Simulation summary

1. monoclinic CdZn₂Te₃ in Cc, No. 9: PET-OMat-S (machine-learned potential) V/N 31.7 Å³/atom
2. tetragonal In₄PAs₂Sb in P4̄m2, No. 115: r²SCAN-L V/N 29.6 Å³/atom
3. wurtzite CdS, 6 GPa: DFT (PBEsol) V/N 22.9 Å³/atom [experiment: CdS (P63mc) at ambient pressure: volume = 25.12 Å³/atom (diffraction)]
4. tetragonal TaRu₅Si₄ in P4/mmm, No. 123, 4 GPa: PET-MAD-S 1.6 (machine-learned potential) V/N 12.8 Å³/atom
5. orthorhombic TaTiV₂N₄ in Pmm2, No. 25: MACE-MPA-0 (machine-learned potential) V/N 9.6 Å³/atom
6. tetragonal Zr₄CoPd in P4/mmm, No. 123: DFT (r2SCAN) (remark: doubtful) V/N 19.4 Å³/atom
7. Rh3Zn2Sb in P-3m1, +3% uniaxial strain along [11-20]: DFT (r2SCAN) V/N 14.7 Å³/atom
8. Sn2TiS6 in C2/m: rev-vdW-DF2 V/N 22.0 Å³/atom
9. hexagonal MgS in P6₃mc, No. 186: DFT (LDA) V/N 22.4 Å³/atom [experiment: MgS (Fm-3m): volume = 17.61 Å³/atom (diffraction)]
10. rhombohedral MgCd₃Te₄ in R3m, No. 160: DFT (r2SCAN) V/N 34.9 Å³/atom
11. orthorhombic TiSi in Cmcm, No. 63: DFT (PBEsol) V/N 14.5 Å³/atom
12. tetragonal Ni₃Fe in I4/mmm, No. 139: PET-OMat-S (machine-learned potential) V/N 11.0 Å³/atom [experiment: Ni3Fe (Pm-3m): volume = 11.14 Å³/atom (diffraction)]
13. rhombohedral MgCd₂Hg₂Se₅ in R3m, No. 160: PET-OMat-S (machine-learned potential) V/N 29.6 Å³/atom
14. SnPbGeCSi8 in P1: SevenNet-l3i5 (machine-learned potential) V/N 21.1 Å³/atom
15. monoclinic ScBrI₂ in C2/m, No. 12: HSE06+D3 V/N 36.5 Å³/atom
16. Ge4PbC3 in P3m1: DFT (r2SCAN) V/N 16.3 Å³/atom
17. cubic Ni₇Ge in Fm3̄m, No. 225: PET-OMat-S (machine-learned potential) V/N 11.1 Å³/atom
18. La3CuN3 in P4/mmm: DFT (PBEsol) V/N 17.2 Å³/atom
19. tetragonal Ti₂ZnAl in P4/mmm, No. 123: DFT (PBEsol) V/N 15.3 Å³/atom
20. Ru2CuAl3 in P4/mmm: BEEF-vdW V/N 13.6 Å³/atom
21. tetragonal WTa₂Pt in P4/mmm, No. 123: EAM (force field) (remark: doubtful: it relaxed to a cell whose proportions differ from the given one's by over 8%) V/N 17.2 Å³/atom
22. orthorhombic MoPt in Pmma, No. 51, uniaxially strained by -1% along [001]: DFT (r2SCAN) V/N 15.1 Å³/atom
23. hexagonal NaLiO₂ in P6̄m2, No. 187: TPSS V/N 10.9 Å³/atom
24. triclinic Ag₂Pd₂AuSn in P1, No. 1: DFT (r2SCAN) V/N 17.1 Å³/atom
25. GeC in Ama2: rev-vdW-DF2 V/N 16.7 Å³/atom
26. rhombohedral K₂LiAs in R3m, No. 160: DFT (PBEsol) (remark: doubtful: two programs disagree under PBEsol) V/N 29.1 Å³/atom
27. tetragonal CsO₄Br in I4₁/amd, No. 141: hybrid DFT (HSE06) V/N 21.3 Å³/atom [experiment: volume = 20.42 Å³/atom (diffraction)]
28. orthorhombic Pt₂SiGe in Pmc2₁, No. 26: OFR2 V/N 15.7 Å³/atom
29. gray As: rVV10 V/N 23.9 Å³/atom [experiment: volume = 21.33 Å³/atom (78 K, diffraction)]
30. tetragonal Ti₂NiAl₈ in P4/mmm, No. 123: DFT (PBEsol) V/N 15.2 Å³/atom
31. Bi2O2Te in I4/mmm, -1.6% biaxial strain in the (001) plane: TM V/N 19.6 Å³/atom
32. orthorhombic Ta₂NbAsP₂ in Amm2, No. 38, uniaxially strained by -3% along [001]: DFT (r2SCAN) V/N 16.2 Å³/atom